Calculated properties

Task: estimate the HSE06 hybrid DFT result for Pb3Cs5F11 (space group Ima2).
Answer: theoretical band gap 5.03 eV

Q: What does r2SCAN meta-GGA give for scotlandite (PbSO3)?
A: The energy of formation is -1.40 eV per atom.
Experimentally, PbSO3 (phase not stated) has a formation enthalpy of -669.9 kJ/mol (298 K).

Task: estimate the r2SCAN meta-GGA result for chalcopyrite FeCuS2.
Answer: net moment 0.00 μB per atom

Task: estimate the HSE06 hybrid DFT result for ScCuBaS3 (space group Cmcm).
Answer: theoretical band gap 1.81 eV
Measurements on ScCuBaS3 (Cmcm) find a band gap of 2.06 eV (powder, diffuse reflection spectroscopy).

Q: What does r2SCAN+D4 give for demicheleite-(I) (BiSI) (space group Pnma)?
A: The volume is 31.4 Å³ per atom.
As measured, BiSI (Pnma) has a volume of 29.62 Å³/atom (diffraction).

Q: What does r2SCAN meta-GGA give for Rh6LuGe4 (space group P-6m2)?
A: The share of sunlight that a flat surface absorbs is 45 %, the plasmonic quality −ε1/ε2 at 633 nm is 0.00, the reflectance at 633 nm is 55 %, the transmittance of daylight through a film 10 nm thick is 25 %, the contrast of the reflectance between polarisations at 633 nm is 3 points and the mean ε2 of the transitions between bands from 800 to 2500 nm is 36.3.

Task: estimate the r2SCAN meta-GGA result for TiAl3-type InPd3.
Answer: share of sunlight that a flat surface absorbs 36 %, plasmonic quality −ε1/ε2 at 532 nm 0.51, reflectance at 532 nm 61 %, transmittance of daylight through a film 10 nm thick 25 % and contrast of the reflectance between polarisations at 532 nm 1 points

Q: What does HSE06 hybrid DFT give for AlInTeO6 (space group P312)?
A: The volume is 10.5 Å³ per atom.